First-principles data

Calculations on Dy$_{5}$Se$_{7}$ (space group C2/m, monoclinic) with DFT (r2SCAN) yield a modulus of elasticity in shear of 35 GPa and a Young's modulus of 91 GPa.

With HSE06+D3, we obtain for dichlorodifluoromethane (space group Fdd2, orthorhombic) a net spin moment of 0.00 Bohr magnetons per atom.

With r2SCAN+rVV10, we obtain for an AgCd$_{2}$InSe$_{4}$(102) slab (space group I-42m, tetragonal) a γ$_{surf}$ of 0.49 J m-2.

Calculations on La$_{2}$Al$_{7}$ (space group P-3m1, trigonal) with DFT (r2SCAN) yield a clean-limit London penetration depth (r2SCAN, with any spin-orbit correction) of 60 nm, a r2SCAN superconducting coherence length in the clean limit, including any spin-orbit correction of 2069 nm, a λ⟨ω²⟩ (r2SCAN, with any SOC correction) of 207 meV², a logarithmic moment ω$_{log}$ of the Eliashberg spectral function at the r2SCAN level, after any spin-orbit correction of 18.3 meV and a thermodynamic critical magnetic field at 0 K of 2 mT.

With AMSET without the carriers' screening of phonons (r2SCAN's bands fitted to HSE06's, with spin-orbit coupling), we obtain for BaIn2Te4 (space group Cccm) a relative contribution of polar optical phonons to electron scattering in the pure crystal at 600 K of 99 %, a ratio of the maximum n-type power factor along the best axis to the worst-axis power factor at the same carrier concentration (AMSET, 600 K) of 2.9, a peak n-type thermoelectric power factor S²σ at 600 K along the most favorable axis, from AMSET of 9.6 μW/(cm K²), an electrical conductivity σ calculated with AMSET for 10¹⁹ cm⁻³ electron doping at 600 K of 60 S/cm and a μ$_{n}$ from AMSET at 600 K and 10¹⁹ electrons/cm³ of 37 cm²/(V s).

Calculations on monazite-type calcium selenate (space group P2$_{1}$/c, monoclinic) with hybrid DFT (HSE06) yield a theoretical band gap of 5.85 eV.

With DFT (r2SCAN), we obtain for a Sr$_{5}$Bi$_{2}$Sb$_{2}$(001) slab (space group Cmce, orthorhombic) a VBM depth below vacuum of 2.82 eV.

With hybrid DFT (HSE06), we obtain for Ca$_{3}$SnSe$_{4}$ (space group R-3m, rhombohedral) a theoretical band gap of 2.07 eV.

Calculations on ThPd (space group Cmcm) with DFT (r2SCAN) yield a modulus of elasticity in shear of 19 GPa and a Young's modulus of 55 GPa.

Calculations on Y$_{4}$GaGe$_{3}$ (space group Pmm2, orthorhombic) with DFT (r2SCAN) yield a mean atomic volume of 23.0 A^3/atom.

With the bands' velocities (r2SCAN, with PBEsol's spin-orbit correction), we obtain for Sc2Mg3Os (space group P4/mmm) a r²SCAN intraband plasma frequency with spin-orbit coupling correction, if any of 4.75 eV.

With DFT (r2SCAN), we obtain for RbScS$_{2}$ (space group P6$_{3}$/mmc, hexagonal) a mean atomic volume of 24.3 A^3/atom. When RbScS2 (R-3m) is measured, the volume is 23.98 Å³/atom (293 K, diffraction).